Calculated properties

A sheet of MnBi2Te4 (+1.6% biaxial strain in its plane) was studied in PBE+U, where its largest spin moment on one atom equals 4.511 μB.

Experimentally, SrMnO3 (C2221) has an ordered moment of 2.27 μB (4-layer polytype, for Mn, neutron powder diffraction). Within DFT-r2SCAN, low-temperature 4H-strontium manganese trioxide (remark: not the ground state) is found to have a largest spin moment on one atom of 2.775 μB.

Mg16Sc6Co7 [Fm-3m] was studied in DFT-PBE, where its largest spin moment on one atom equals 0.020 μB.

LaCeBr6 [P-6] (+3% strain applied along the [0001] axis) was studied in DFT-r2SCAN, where its largest spin moment on one atom equals 0.963 μB.

Ni2B2O5 [P-1] was studied in DFT-r2SCAN, where its largest spin moment on one atom equals 1.710 μB.

Within DFT-r2SCAN, Na2VGeO5 [P4/nmm] is found to have a largest spin moment on one atom of 1.020 μB.

W3MoCrN5 [P3m1] was studied in LAK (remark: doubtful), where its largest spin moment on one atom equals 2.071 μB.

Within DFT-HSE06, Li2MnN2 [P-3m1] (+1.5% strain applied along the [1-100] axis) is found to have a largest spin moment on one atom of 3.167 μB.

Within PBE+U, GdMn4Zn8 [I4/mmm] is found to have a largest spin moment on one atom of 7.080 μB.

Na2Co2C2O7 [Cc] was studied in DFT-r2SCAN, where its largest spin moment on one atom equals 2.560 μB.

Measurements on unstrained FeI3O9 (P63) find an ordered moment of 4.08 μB (for Fe, 1.6 K, neutron powder diffraction). FeI3O9 [P63] (+1.6% strain applied along the [0001] axis) was studied in optB88-vdW (remark: not the ground state; doubtful), where its largest spin moment on one atom equals 3.921 μB.

Mg2VO4 [I41/amd] was studied in DFT-r2SCAN, where its largest spin moment on one atom equals 0.970 μB.

In experiments on unstrained FeF2 (P42/mnm), the ordered moment is 4 μB (for Fe, 23 K). rutile FeF2 [P42/mnm] (+2% biaxial strain in the (001) plane) was studied in WC, where its largest spin moment on one atom equals 3.768 μB.

Measurements on unstrained NaFeO2 (β, Pna21) find an ordered moment of 4.2 μB (for Fe, 290 K). sodium ferrite [C2/m] (-1% biaxial strain parallel to (100)) was studied in LDA+U, where its largest spin moment on one atom equals 4.141 μB.

In the lab, Sr2MnO4 (I4/mmm) shows an ordered moment of 2.42 μB (K2NiF4 type, for Mn, along c, neutron diffraction). Sr2MnO4 [I4/mmm] was studied in HSEsol, where its largest spin moment on one atom equals 2.928 μB.

Pb2ZrRuO6 [Fm-3m] was studied in DFT-r2SCAN (remark: doubtful), where its largest spin moment on one atom equals 1.117 μB.

MgMnF4 [P4/mmm] was studied in r2SCAN+rVV10, where its largest spin moment on one atom equals 4.387 μB.

Within DFT-HSE06, a nanosheet of nickel dichloride is found to have a largest spin moment on one atom of 1.587 μB.

Within vdW-DF-cx, ScAu2FeO4 [C2/m] (-0.5% biaxial strain parallel to (001)) is found to have a largest spin moment on one atom of 3.832 μB.

Within AM05, Sr2RuBiO6 [Fm-3m] (remark: not the ground state) is found to have a largest spin moment on one atom of 1.896 μB.

Within DFT-r2SCAN, NaMnVF6 [P42nm] (biaxially strained by +1% in the (001) plane, cell otherwise fixed) is found to have a largest spin moment on one atom of 4.609 μB and a mean in-plane stress, positive in tension of 1.625 GPa.

CoZnSe2 [Cm] was studied in DFT-PBEsol, where its largest spin moment on one atom equals 1.764 μB.

NiBi2VO6 [R3] was studied in DFT-r2SCAN, where its largest spin moment on one atom equals 1.650 μB.

TiNbO4 [Pca21] was studied in DFT-r2SCAN, where its largest spin moment on one atom equals 0.497 μB.